DFT results

At the SevenNet-0 (machine-learned potential) level, WMoSiN in Pmm2, #25 shows a V/N of 13.2 A^3/atom.
According to PET-OMAD-S (machine-learned potential), famatinite-type Cu$_{3}$SbSe$_{4}$ (+2% biaxial strain in the (001) plane) has a V/N of 22.3 A^3/atom. Experiment gives unstrained Cu3SbSe4 (I-42m) a volume of 22.59 Å³/atom (diffraction).
According to DFT-PBE, Cs$_{2}$SnBrI$_{5}$ in I4mm, #107 has a V/N of 47.3 A^3/atom.
According to PET-OMAD-S (machine-learned potential), SiO2 in Fd-3m (-2.4% uniaxial strain along [001]) has a V/N of 17.1 A^3/atom. Experiment gives unstrained SiO2 (Fd-3m) a volume of 15.04 Å³/atom (diffraction).
At the DFT (LDA) level, Ga$_{3}$Al$_{2}$InN$_{3}$P$_{3}$ in P31m, #157 (-1.5% biaxial strain in the (11-20) plane) shows a V/N of 15.3 A^3/atom.
According to rigid-ion Morse (force field), TiSnSi$_{2}$O$_{8}$ in P3, #143 has a V/N of 19.5 A^3/atom.
According to DFT-PBE, In$_{3}$ScO$_{6}$ in R3, #146 (-1.5% biaxial strain in the (0001) plane) has a V/N of 12.9 A^3/atom.
At the DFT-PBE level, HfZrSnO6 in P3m1 (at 5 GPa) shows a V/N of 10.9 A^3/atom.
At the DFT-r2SCAN level, InI in Cmcm (+0.8% uniaxial strain along [010]) shows a V/N of 38.1 A^3/atom. In the lab, unstrained InI (Cmcm) shows a volume of 37.20 Å³/atom (diffraction).
According to PET-OMAD-S (machine-learned potential), Lu4C2TeSe in R3m has a V/N of 24.0 A^3/atom.
At the SevenNet-l3i5 (machine-learned potential) level, Na$_{4}$MnN$_{2}$S in P4/mmm, #123 (at 1.5 GPa) shows a V/N of 15.0 A^3/atom.
At the DFT-PBE level, W$_{2}$TiRuO$_{8}$ in Pm, #6 shows a V/N of 11.1 A^3/atom.